DFT results

With r2SCAN+rVV10, we obtain for C10H16N2O3S4 (C2/c) a heat of formation of -0.21 eV/atom.

With PBEsol, we obtain for Al1 Cu1 Mg2 Se4 (I-42m) an incompressibility of 58 GPa.

With PBEsol, we obtain for Co8 Hf1 (I4/mmm) (spins antiparallel between neighbouring (001) planes) a total magnetic moment per atom of 0.00 μB/atom.

With r2SCAN+D3(BJ), we obtain for AgF2 (Cmce) (+1% biaxial strain in the (010) plane) a volume of 14.0 Å3/atom. In experiments on unstrained AgF2 (Pbca), the volume is 13.59 Å³/atom (diffraction).

Calculations on BaFe4O7 (P63/m) with HSE06 (remark: not the ground state) yield a largest local spin magnetic moment μ_spin of 4.212 μB.

Calculations on NaCuIn2Se2Te2 (C2) with PBEsol+D3(BJ) (remark: doubtful: the gap is so narrow that the bands may be inverted) yield a directional harmonic mean hole mass ⟨1/mh*⟩⁻¹ of 0.138 m0.

Calculations on Sc5P4S (I4/mmm) (at 6 GPa) with PBEsol yield an electronic DOS in a window of about ±0.2 eV centered on the Fermi energy of 0.195 states/eV per atom.

Calculations on CaPdPO6 (P312) (-2.4% biaxial strain in the (0001) plane) with PET-OMat-S (machine-learned potential) yield a volume of 11.4 Å3/atom.

Calculations on Ga2 In3 P2 Sb3 (R3m) with PET-OMat-S (machine-learned potential) yield a stiffness matrix element C44 of 21.98 GPa, a polycrystalline Poisson's ratio ν (Hill average) of 0.281, a theoretical Vickers hardness (Hv, empirical model) of 3.407 GPa, a polycrystalline longitudinal sound velocity of 3.828 km/s, a shear sound speed (polycrystalline) of 2.114 km/s and an elastic-constant Debye temperature TD of 225.8 K.

Calculations on Fe2CoGe (F-43m) (+2% uniaxial strain along [001]) with PBEsol+SOC yield an electronic DOS in a window of about ±0.2 eV centered on the Fermi energy of 0.495 states/eV per atom, a largest local spin magnetic moment μ_spin of 2.620 μB and a max. abs. orbital moment on a single atom of 0.052 μB.

With rev-vdW-DF2, we obtain for Br2 Hf1 S2 (C2/m) a heat of formation of -1.40 eV/atom.

With LDA, we obtain for ordered Sr0.25Ca0.75Po (Pm-3m) (+1.5% (110) biaxial strain) an onset energy of strong light absorption (abs. coeff. 10/μm) of 2.328 eV, a reflectivity at 589 nm of 31.61 %, a refractive index at 589 nm of 3.540, an optical extinction coefficient at a wavelength of 589 nm of 0.303, a refractive index at 193 nm of 1.013 and an optical extinction coefficient at a wavelength of 193 nm of 2.025.